Simulation summary

WO$_{3}$ in #185; PBE0; average volume per atom: 15.0 Å³ per atom; vs lab value: WO3 (P21/c): volume = 13.24 Å³/atom (diffraction)
Ta4W2Re2O23 in R32; r2SCAN+rVV10; average volume per atom: 13.9 Å³ per atom
LiCu$_{3}$AlSbO$_{6}$ in #149; r²SCAN; average volume per atom: 11.0 Å³ per atom
KNiMnSbO$_{6}$ in #182; r2SCAN+U; average volume per atom: 14.7 Å³ per atom